Calculated properties

compound	symmetry	system	theory	remark	result	observed
LiAsTeO6	P312	-	DFT (r2SCAN)	-	volume 11.2 Å³ per atom	-
AgCuHgSiSe4	I-4	-	hybrid DFT (HSE06)	-	theoretical band gap 0.86 eV	-
Cs5Y6CuSe12	P-62m	-	r2SCAN+rVV10	-	volume 31.8 Å³ per atom	-
Ba2ScInSe5	Cmc2_1	-	hybrid DFT (HSE06)	-	theoretical least direct gap 2.19 eV; theoretical band gap with spin-orbit coupling 2.07 eV	-
Mg2RhV3O8	R-3m	-	DFT (r2SCAN)	-	bulk modulus 183 GPa	-
Pd4PtZnI	P4/mmm	-	DFT (r2SCAN)	-	bulk modulus 107 GPa	-
NaSc8(NH)(NH2)3F20	Pm	-	DFT (r2SCAN)	-	formation energy -3.09 eV per atom	-
Ba2YInO5	Ima2	ion: O, by: vacancy, directions: 3	r2SCAN (on a learned potential's structures, which DFT didn't relax again where its forces were small, with any size correction from that potential's own relaxations)	here with no correction for the supercell's size	migration barrier for O by vacancies in all three directions 1.00 eV	-
pyrochlore Y2Ti2O7	-	-	DFT (PBEsol)	-	bulk modulus 200 GPa	bulk modulus = 204 GPa (high-pressure X-ray diffraction)
WB4	R-3m	(10-11) surface	r2SCAN+rVV10	-	work function 5.67 eV	-
NaSi19C18H15	P1	-	r2SCAN+rVV10	-	hole self-trapping energy 0.80 eV; depth of the self-trapped hole's level 1.54 eV	-
Ag8Cd3MnSn4Te12S4	Pm	-	r2SCAN+rVV10	-	volume 30.5 Å³ per atom	-
Hf8Ge8Sb8H	Pmm2	spin-paired calculation	r2SCAN+rVV10	-	density 10.02 g/cm³; cohesive energy 4.94 eV/atom; states at Fermi level 0.298 per eV per atom	-
Si19C20	P31m	(0001) surface	DFT (r2SCAN)	-	surface energy 3.46 J/m²	-
CsBaSrLaMg8Al8N16	I-4	-	DFT (r2SCAN)	-	density 4.09 g/cm³; energy above competing phases 3 meV/atom; cohesive energy 4.78 eV/atom	-
RhAs	Pnma	(101) surface	r2SCAN+rVV10	-	surface energy 1.18 J/m²	-
BaSrInTaO6	R3	-	DFT (r2SCAN)	-	net magnetic moment 0.00 μB per atom	-
SrCO3·H2O	Cmcm	-	r2SCAN+rVV10	-	volume 11.7 Å³ per atom	-
NaLi3TiTeSe3	P2_12_12_1	-	hybrid DFT (HSE06)	-	theoretical least direct gap 2.71 eV; theoretical band gap with spin-orbit coupling 2.60 eV	-
Ga2Al4O9	P-3c1	-	hybrid DFT (HSE06)	-	theoretical least direct gap 6.68 eV	-
LiRhZnGe	F-43m	-	hybrid DFT (HSE06)	-	theoretical band gap 0.00 eV	-
Ta3C2N	P6_3/mmc	-	DFT (r2SCAN)	-	bulk modulus 342 GPa	-
CuMg(SO4)F	P-1	-	hybrid DFT (HSE06)	-	theoretical band gap 4.10 eV	-
ordered In0.25Al0.75N	Pmn2_1	-	hybrid DFT (HSE06)	-	theoretical least direct gap 3.92 eV; theoretical band gap with spin-orbit coupling 3.92 eV	-